DFT results

FeNa$_{2}$O$_{4}$V (space group #12) / DFT (PBE) / calculated bandgap energy: 0.00 eV
LiAlPI (space group P63mc), +1% biaxial strain in the (0001) plane / PET-MAD-S 1.6 (machine-learned potential) / ΔE vs. the undeformed cell: 1.003 meV atom⁻¹ / ⟨σ$_{∥}$⟩ (tension positive): 0.595 GPa
GeHf$_{2}$O$_{6}$Pb (space group #123) / DFT (PBE) (remark: doubtful) / hole eff. mass (directional harmonic avg.): 1.769 mₑ
AlO$_{3}$V (space group #148) / r2SCAN meta-GGA / magnetic moment: 0.40 Bohr magnetons per atom
Au$_{5}$Sb (space group #155), (0001) biaxial strain, ε = +0.8% / DFT (PBEsol) / calculated bandgap energy: 0.00 eV
Li$_{2}$NbO$_{6}$Ta (space group #146), (0001) biaxial strain, ε = +2.4% / HSE06 hybrid DFT / calculated direct gap E$_{g}$,dir: 4.963 eV
fluorite-type tin dioxide (space group #225) / DFT-LDA / average volume per atom: 10.6 Å3/atom [lab value: SnO2 (P42/mnm): volume = 11.91 Å³/atom (diffraction)]
Hf (space group Fm-3m) / AM05 / electronic DOS in a window of about ±0.2 eV centered on the Fermi energy: 1.426 states/eV per atom / mean Fermi velocity ⟨v$_{F}$⟩: 4.711 10⁵ m/s / G$_{Hill}$: 48.59 GPa / modulus of elasticity (Hill average): 126.8 GPa / C11: 146.3 GPa / C12: 89.46 GPa [lab value: Hf (P63/mmc): shear modulus = 56 GPa (293 K); Hf (alpha, hcp, P63/mmc): Young's modulus = 137 GPa (293 K)]
CuO$_{2}$Sn, freestanding sheet, ε$_{biax}$ = +2.25% in plane / PET-OMAD-S (machine-learned potential) (remark: without LO-TO splitting) / top zone-centre optical mode: 493 1/cm
CdMg$_{5}$Te$_{6}$ (space group #5), +2% uniaxial strain parallel to [010] / PET-MAD-S 1.6 (machine-learned potential) / average volume per atom: 27.5 Å3/atom
CoNiSi4 (space group R-3m) / MACE-MPA-0 (machine-learned potential) / ΔE$_{f}$: -0.43 eV/atom
Cl$_{12}$FeRb$_{4}$Sb (space group #123), (001) biaxial strain, ε = -1% / DFT (PBE) / highest spin magnetic moment among all atomic sites: 3.871 μB / ΔE vs. the undeformed cell: 0.483 meV atom⁻¹ / ⟨σ$_{∥}$⟩ (tension positive): -0.164 GPa
CIn$_{2}$O (space group #123), (001) biaxial strain, ε = -2% / DFT (PBE) / average volume per atom: 13.4 Å3/atom
CuMnRbS$_{2}$ (space group #119) / DFT (PBEsol) / calculated bandgap energy: 0.37 eV
Rb2TeCl6 (space group Fm-3m), at 1 GPa / PET-OMAD-S (machine-learned potential) / average volume per atom: 27.8 Å3/atom [lab value: Rb2TeCl6 (Fm-3m) at ambient pressure: volume = 29.66 Å³/atom (diffraction)]
LuAlO3 (space group C2/m) / DFT (PBE) / average Lu-site bond length (6 nearest neighbors): 2.250 Å
NZr$_{2}$ (space group #136), +3.6% uniaxial strain parallel to [001] / DFT (PBEsol) / electronic DOS in a window of about ±0.2 eV centered on the Fermi energy: 0.534 states/eV per atom / ΔE vs. the undeformed cell: 19.14 meV atom⁻¹ / uniaxial stress (tension positive): 10.59 GPa
Pb2HfTiO6 (space group R3m) / DFT (PBEsol) / ρ: 9.253 g/cm^3 / average nearest-neighbor distance: 2.061 Å / cell parameter a: 5.696 Å / c: 14.12 Å
Cd$_{2}$MgTe$_{4}$Zn (space group #82), (001) biaxial strain, ε = -0.5% / HSE06@PBE / calculated bandgap energy: 1.82 eV
CuGaAsCl (space group I212121) / rSCAN / hole eff. mass (directional harmonic avg.): 0.869 mₑ
CoNi$_{2}$PtSi$_{4}$ (space group #6), ε = +1.6% along [010], all other strain components zero / GFN1-xTB (tight binding) (remark: doubtful: it relaxed to a cell whose proportions differ from the given one's by over 8%) / ΔE vs. the undeformed cell: 1.762 meV atom⁻¹ / uniaxial stress (tension positive): 2.293 GPa
O$_{6}$Si$_{2}$Zr (space group #21), -4.5% biaxial strain in (100), no Poisson relaxation / rigid-ion Morse (force field) / ΔE vs. the undeformed cell: 46.35 meV atom⁻¹ / ⟨σ$_{∥}$⟩ (tension positive): -9.068 GPa
Ge$_{2}$HfO$_{6}$Ti (space group #225) / DFT (PBEsol) / ρ: 6.277 g/cm^3 / average nearest-neighbor distance: 2.107 Å / cell parameter a: 7.909 Å / average Ge-site bond length (12 nearest neighbors): 2.797 Å
ordered MoS$_{1.5}$Se$_{0.5}$ (space group #11) / optB88-vdW / hole eff. mass (directional harmonic avg.): 0.770 mₑ
Al$_{4}$CoTh (space group #63) / PET-OMat-S (machine-learned potential) (remark: without LO-TO splitting) / top zone-centre optical mode: 408 1/cm
Cd$_{6}$S$_{3}$Se$_{2}$Te (space group #157) / PBE+D3(BJ) / hole eff. mass (directional harmonic avg.): 0.210 mₑ
Hf$_{2}$NbO$_{8}$Zr (space group #3) / MACE-MPA-0 (machine-learned potential) (remark: without LO-TO splitting) / top zone-centre optical mode: 637 1/cm
ordered Hg$_{0.5}$Zn$_{0.5}$Te (space group #160) / DFT (PBEsol) / average volume per atom: 31.0 Å3/atom
zinc-blende CdTe (space group F-43m), +3% biaxial strain in the (111) plane / PET-MAD-S 1.6+D3(BJ) (machine-learned potential) (remark: without LO-TO splitting) / top zone-centre optical mode: 135 1/cm [lab value: unstrained CdTe (F-43m): highest zone-centre phonon = 141 cm⁻¹ (Raman scattering)]
MoNbRu$_{4}$Ti$_{2}$ (space group #47) / DFT (PBE) / ΔE$_{f}$: -0.37 eV/atom
GeO$_{6}$Si$_{2}$ (space group #21), (001) biaxial strain, ε = -0.8% / rigid-ion Morse (force field) / ΔE vs. the undeformed cell: 0.782 meV atom⁻¹ / ⟨σ$_{∥}$⟩ (tension positive): -1.056 GPa
ordered Sn$_{0.125}$Si$_{0.875}$C (space group #8), +3% [001]/[010] shear strain / r2SCAN meta-GGA / average nearest-neighbor distance: 1.889 Å / min. Sn–1NN distance: 2.056 Å / distance from tin to the furthest atom in its first coordination sphere: 2.134 Å